Ti7C3N4 (R3m), -1.5% biaxial strain in the (11-20) plane by DFT-r2SCAN => cell parameter a 2.993 angstrom, c-axis lattice parameter 51.10 angstrom, D$_{calc}$ 5.306 g/cc, ⟨d$_{NN}$⟩ 2.096 angstrom, min. Ti–1NN distance 2.086 angstrom, largest Ti–ligand distance in the first coordination shell 2.160 angstrom
NiCoS$_2$ (P-3m1) by MACE-MPA-0 (machine-learned potential) => elastic constant C$_{44}$ 7.89 GPa, Poisson's ratio (Hill) 0.433, isotropic aggregate V$_P$ 4.863 km/s, transverse elastic wave velocity in the polycrystal 1.676 km/s, Debye temperature (elastic) 240.8 K
Ru3Ni (Pmmm), +1% biaxial strain in the (001) plane by DFT-PBE => mean atomic volume 13.4 Å³/atom
RhIr$_3$O$_8$ (P2/m) by MACE-MPA-0 (machine-learned potential) => shear modulus (VRH average) 76.39 GPa, Young's modulus E in the Hill approximation 206.9 GPa
L10 NiFe by SevenNet-l3i5 (machine-learned potential) (remark: without LO-TO splitting) => top zone-centre optical mode 236 cm^-1
zinc-blende barium sulfide by DFT-PBEsol => ε$_∞$ (isotropic average) 3.763, directionally averaged long-wavelength refractive index 1.940, n$_e$ − n$_o$ 0.000 [measured: BaS (Fm-3m): refractive index = 2.155 (at 589 nm); BaS (rock-salt, Fm-3m): electronic permittivity = 4.5]
Co$_2$Ni$_2$SiGe (P3m1) by PET-OMat-S (machine-learned potential) => shear modulus (VRH average) 44.68 GPa, Young's modulus E in the Hill approximation 124.7 GPa, elastic constant C$_{11}$ 311.6 GPa, elastic constant C$_{12}$ 216.1 GPa, elastic constant C$_{13}$ 102.3 GPa, elastic constant C$_{33}$ 334.0 GPa
palladium ditelluride (P-3m1), (0001) in-plane biaxial strain of +3.6%, no out-of-plane cell relaxation by DFT-PBEsol => ⟨d$_{NN}$⟩ 2.741 angstrom, min. Pd–1NN distance 2.741 angstrom, largest Pd–ligand distance in the first coordination shell 2.741 angstrom
α-cadmium sulfate (Pmn2$_1$), +2% (100) biaxial strain by DFT-PBE => largest S–ligand distance in the first coordination shell 1.515 angstrom, out-of-plane strain normal to (100) -1.476 %
In$_6$Se$_5$S (Cm) by DFT (LDA) (remark: doubtful: it includes the strain energy of another functional's geometry) => E$_{form}$ -0.49 eV atom⁻¹
WHf$_3$O$_8$ (P2/m) by DFT (LDA) => mean density of states in a window of roughly ±0.4 eV centred on E$_F$ 0.401 states/eV per atom
B$_4$PAsSb$_2$ (Pm) by DFT (LDA) => electron effective mass m* 0.30 m_0
zinc sulfide (P3m1) by HSE06@PBE => calculated VBM–CBM gap 3.17 eV [measured: ZnS (phase not stated): band gap = 3.8 eV (n-type)]
Mg$_2$CdGe$_3$O$_6$ (Cm) by DFT-PBEsol => E$_{form}$ -1.63 eV atom⁻¹
SnSi$_7$C$_8$ (P3m1), +0.8% (0001) biaxial strain by DFT-r2SCAN => calculated VBM–CBM gap 1.32 eV
GaCu$_2$Zn (P4/mmm), lattice parameters set to NiCu$_2$Zn values by DFT-PBE => minimum optical phonon frequency ω$_{min}$ at the Γ point (imaginary modes negative) 145.9 cm^-1
Ga$_2$Al$_2$Sb$_3$As (Amm2) by PET-OMat-S (machine-learned potential) => mean atomic volume 28.4 Å³/atom
skutterudite cobalt triphosphide, (111) in-plane biaxial strain of +1.5%, no out-of-plane cell relaxation by DFT (LDA) (remark: doubtful) => mean density of states in a window of roughly ±0.4 eV centred on E$_F$ 0.060 states/eV per atom
Cs$_2$TiWBr$_6$ (P-3m1) by PET-MAD-S 1.6 (machine-learned potential) => minimum optical phonon frequency ω$_{min}$ at the Γ point (imaginary modes negative) -214.8 cm^-1
Mo$_2$Se$_3$Te (P3m1), -1.5% strain applied along the [0001] axis by LAK => calculated VBM–CBM gap 0.67 eV [measured: Mo2Se3Te (alloy, P63/mmc): optical gap = 1.42 eV (1 layer, photoluminescence peak)]
MoRe$_3$S$_4$Te$_4$ (R3m) by DFT-r2SCAN => mean atomic volume 21.9 Å³/atom
hafnium oxide (P4$_2$/mnm), lattice parameters set to TiO$_2$ values by PBEsol+U => electron effective mass m* 0.56 m_0
Na$_2$TaNbO$_6$ (R3), -1.5% (0001) biaxial strain by DFT-PBE (remark: without LO-TO splitting) => top zone-centre optical mode 907 cm^-1
calcium orthostannate (Pbam), -1.5% strain applied along the [001] axis by DFT-PBE => minimum optical phonon frequency ω$_{min}$ at the Γ point (imaginary modes negative) 99.97 cm^-1